With PET-OMAD-S+D3(BJ) (machine-learned potential), we obtain for BaMgGeSe4 [P4/nbm] a cell volume per atom of 28.2 Å^3/atom.
As measured, unstrained CsPbBr3 (Pnma) has a volume of 39.83 Å³/atom (diffraction). Calculations on orthorhombic CsPbBr3 [Pnma] (+2.4% uniaxial strain along [100]) with GGA-PBEsol yield a cell volume per atom of 37.0 Å^3/atom.
When CuCNS (Pbca) is measured, the volume is 16.53 Å³/atom (diffraction). Calculations on CuCNS [P63mc] with r²SCAN yield a cell volume per atom of 17.0 Å^3/atom.
With r²SCAN, we obtain for ordered Cs0.5Rb0.5NaTiO3 [Amm2] a cell volume per atom of 15.3 Å^3/atom.
Calculations on CuHg2InTeS3 [P1] with r²SCAN yield a cell volume per atom of 25.6 Å^3/atom.
Calculations on AgBS2 [I-42d] with GGA-PBEsol yield a cell volume per atom of 15.7 Å^3/atom.
With r²SCAN, we obtain for VW2CN2 [C2] (at 5 GPa) a cell volume per atom of 9.6 Å^3/atom.
With DFT-LDA, we obtain for CsGaAsH [P3m1] a cell volume per atom of 23.1 Å^3/atom.
In the lab, unstrained Sn (Fd-3m) shows a volume of 34.19 Å³/atom (diffraction). With mBEEF, we obtain for alpha-Sn [Fd-3m] (-1% biaxial strain in the (111) plane) a cell volume per atom of 34.8 Å^3/atom.
Calculations on ordered Ga0.8Al0.2As [R3m] with GGA-PBEsol yield a cell volume per atom of 22.7 Å^3/atom.
Calculations on GeClI [Pnma] with r2SCAN+rVV10 yield a cell volume per atom of 30.2 Å^3/atom.
With rigid-ion Morse (force field), we obtain for Ca3ZnO4 [Pm-3m] a cell volume per atom of 12.8 Å^3/atom.
With PET-OMat-S (machine-learned potential), we obtain for YOs2P2 [I4/mmm] a cell volume per atom of 16.0 Å^3/atom.
Calculations on In2SbAs [P-4m2] with r²SCAN yield a cell volume per atom of 31.8 Å^3/atom.
Calculations on La3Pb2Ga [P-3m1] with PET-MAD-S 1.6 (machine-learned potential) yield a cell volume per atom of 31.0 Å^3/atom.
Calculations on ordered CdS0.5Se0.25Te0.25 [R3m] ([1-100] axis strained uniaxially by +0.75%) with PET-OMAD-S (machine-learned potential) yield a cell volume per atom of 27.8 Å^3/atom.
With r²SCAN, we obtain for Mg2ZnO3 [P3m1] (pressure: 12 GPa) a cell volume per atom of 10.3 Å^3/atom.
In the lab, unstrained LiI (Fm-3m) shows a volume of 27.00 Å³/atom (diffraction). With HSE06+D3, we obtain for lithium iodide [P-3m1] ([1-100] axis strained uniaxially by -0.5%) a cell volume per atom of 32.5 Å^3/atom.
With HSE, we obtain for KLiHgTe2 [I-4m2] a cell volume per atom of 31.5 Å^3/atom.
With HSE06+D3(BJ), we obtain for ordered Zr0.5Ti0.5Te2 [C2/m] a cell volume per atom of 26.1 Å^3/atom.
Calculations on Zn4Cu4As3P [I4mm] with HSE yield a cell volume per atom of 15.4 Å^3/atom.
In experiments on unstrained AgAlSe2 (I-42d), the volume is 23.83 Å³/atom (diffraction). Calculations on silver aluminum diselenide [P3m1] ([1-100] axis strained uniaxially by +1.5%) with HSE yield a cell volume per atom of 21.6 Å^3/atom.
Calculations on Au3VS3Se [R3m] with LDA+U yield a cell volume per atom of 24.0 Å^3/atom.
In the lab, unstrained CaWO4 (I41/a) shows a volume of 13.04 Å³/atom (298 K, diffraction). Calculations on calcium tungsten oxide [P2/c] (-1.6% equibiaxial strain in (100)) with PET-MAD-S 1.6 (machine-learned potential) yield a cell volume per atom of 12.4 Å^3/atom.
Calculations on Ga2Al2N3P [Cmm2] (+1.5% biaxial strain in the (001) plane) with HSE yield a cell volume per atom of 13.1 Å^3/atom.
With r²SCAN, we obtain for ordered Rb0.5K1.5N2F [Cm] a cell volume per atom of 19.1 Å^3/atom.
Calculations on Sc3Pt2In [P4/mmm] with GGA-PBEsol yield a cell volume per atom of 18.8 Å^3/atom.
Calculations on NbRuCu [P63/mmc] with vdW-DF-cx yield a cell volume per atom of 14.2 Å^3/atom.
With MS-B86bl, we obtain for Ta3As5 [Cmcm] a cell volume per atom of 18.6 Å^3/atom.
Calculations on ordered Ga0.25Al0.75Sb0.75As0.25 [Pmm2] with PBE0-1/3 yield a cell volume per atom of 27.3 Å^3/atom.
Calculations on Ta2VN3 [P-62c] with r2SCAN-L yield a cell volume per atom of 10.8 Å^3/atom.
Calculations on AgRhCuSi [F-43m] with r2SCAN+SOC yield a cell volume per atom of 13.5 Å^3/atom.